Ni (space group I4/mmm), neutral interstitial boron, (001) biaxial strain ε = +1.5%, 27-atom cell, relative to the pure elements by SevenNet-l3i5 (machine-learned potential) -> defect formation energy -0.4 eV
InGaS3 (space group R32) by HSE06@PBE -> calculated band gap 1.3 eV [experimental value: InGaS3 (P61): band gap = 2.73 eV (imaging spectroscopic ellipsometry)]
Ru2CoPt4Ge2Si2 (space group P3m1) by MACE-MPA-0 (machine-learned potential) -> highest zone-centre vibration of the computed cell 332.8 cm⁻¹
SnGe7 (space group Cm) by DFT-LDA -> calculated gap between filled and empty levels 0.000 eV
InGaAsSb (space group Pmm2) by r²SCAN -> volume 29 Å³ per atom
MoSSe (space group Cm) by r2SCAN+D3(BJ) -> calculated smallest direct gap 1.515 eV
SrZn2Si2 (space group Imm2) by MACE-MPA-0 (machine-learned potential) -> shear modulus (Hill average) 23.48 GPa, Young's modulus (Hill average) 61.96 GPa
wurtzite ZnSe, neutral interstitial zinc, 36-atom supercell, Se-rich conditions by GGA-PBE -> defect formation energy 3.8 eV
K4PtPd (space group R-3m), (11-20) slab, d_slab = 8.0 Å by HSE06@PBE -> calculated band gap 1.1 eV
In3AsSb2 (space group Imm2), (010) slab, d_slab = 6.8 Å by MACE-MPA-0 (machine-learned potential) -> surface energy 0.4 J/m²
YSc5N6 (space group C2/m) by GGA-PBEsol -> calculated band gap 0.0 eV
SiGe (space group Cmc21) by DFT-LDA (remark: doubtful: it includes the strain energy of another functional's geometry) -> energy of mixing from Si and Ge in the P63/mmc structure 20.18 meV/atom